RS-DDH run on AlB2N3 in I-4m2, No. 119, -0.5% biaxial strain in the (001) plane finished: computed E_gap = 4.96 eV
CHGNet 0.3.0+D3(BJ) (machine-learned potential) run on Sr2CoZnO2Se2 in P3m1, No. 156, -0.5% uniaxial strain along [11-20] (remark: not the ground state; without LO-TO splitting) finished: top zone-centre optical mode = 548 cm^-1
r2SCAN+rVV10 run on wolframite-type MgMoO4, -1.2% biaxial strain in the (001) plane finished: computed smallest valence-to-conduction band gap at the same k-point = 2.972 eV; vs experiment: MgMoO4 (C2/m): optical gap = 4.97 eV (the energy at which the edge's Urbach tails converge, from 100 to 500 K, by optical absorption, on a single crystal)
r2SCAN run on MgHfIrZn in F-43m, No. 216 finished: lowest ω_opt(Γ) (< 0 if imaginary) = 102.7 cm^-1, total EPC strength λ = 0.503, electron mean free path λ (300 K) = 4.285 nm
optB88-vdW run on Ag2BC2 in I4/mmm finished: enthalpy of formation = 1.13 eV/atom
r2SCAN+rVV10 run on PtTeF2 in P21/m finished: lowest ω_opt(Γ) (< 0 if imaginary) = 47.23 cm^-1
PET-OMat-S (machine-learned potential) run on Ge4SSe3 in R-3m, No. 166 finished: bulk modulus B = 52 GPa
HSE06 run on ZnHfN2 in I-42d, No. 122 finished: computed smallest valence-to-conduction band gap at the same k-point = 3.810 eV
PBEsol run on Pb2GeS2Se in I4/mmm, No. 139 finished: atomic volume = 24.3 Å3/atom
LDA run on Y2Si3N6 in C2/m, No. 12 (remark: doubtful: it includes the strain energy of another functional's geometry) finished: enthalpy of formation = -1.37 eV/atom
r2SCAN run on RuNi2Cu in P-6m2, No. 187, -0.5% biaxial strain in the (11-20) plane finished: unit-cell edge length a = 2.568 angstrom, cell parameter along the c axis = 8.068 angstrom, volumetric mass density = 10.12 g/cm3, mean nearest-neighbour (NN) spacing = 2.500 angstrom, shortest Ru–neighbor distance in the first coordination shell = 2.514 angstrom, largest Ru–ligand distance in the first coordination shell = 2.586 angstrom
SOGGA11 run on In4GaAs5 in Imm2, No. 44 finished: atomic volume = 27.7 Å3/atom
LDA run on HfAuAl in Amm2, No. 38 finished: average DOS within approximately ±0.4 eV of the Fermi level = 0.549 states/eV per atom
MACE-MPA-0 (machine-learned potential) run on MgHfAu2Si2 in P-6m2 finished: enthalpy of formation = -0.47 eV/atom
rev-vdW-DF2 run on N in C2/c, No. 15, -1% uniaxial strain along [001] (remark: doubtful) finished: atomic volume = 21.1 Å3/atom
PBEsol run on RbBiS2 in R-3m, No. 166 finished: enthalpy of formation = -0.81 eV/atom
r2SCAN run on TiFeTe in F-43m finished: unit-cell edge length a = 5.845 angstrom, volumetric mass density = 7.693 g/cm3, mean nearest-neighbour (NN) spacing = 2.531 angstrom
HSE06 run on Ca4LaB3O10 in Cm, No. 8, at 7.5 GPa finished: computed E_gap = 6.41 eV
HISS+SOC run on TaNbW10 in P-1, No. 2 finished: atomic volume = 16.1 Å3/atom
r2SCAN run on NbW2Mo9 in Immm, No. 71, +0.75% biaxial strain in the (010) plane finished: largest W–ligand distance in the first coordination shell = 2.761 angstrom, (010) out-of-plane strain = -0.660 %
r2SCAN run on MgGa2Se3Te in P1, No. 1, +0.75% uniaxial strain along [010] finished: total (electronic + ionic) dielectric constant = 9.2
r2SCAN+rVV10 run on FeC2N2SeS in Cm (remark: not the ground state) finished: largest atomic spin magnetic moment = 3.376 μB
HSE06 run on MgHfGa2 in P4/mmm, No. 123 finished: atomic volume = 17.6 Å3/atom
rVV10 run on delta-Sb2Te, -1.6% uniaxial strain along [1-100] finished: average DOS within approximately ±0.2 eV of the Fermi level = 0.068 states/eV per atom, E_strained − E_unstrained = 1.318 meV atom⁻¹, uniaxial stress (+ tensile, − compressive) = -0.724 GPa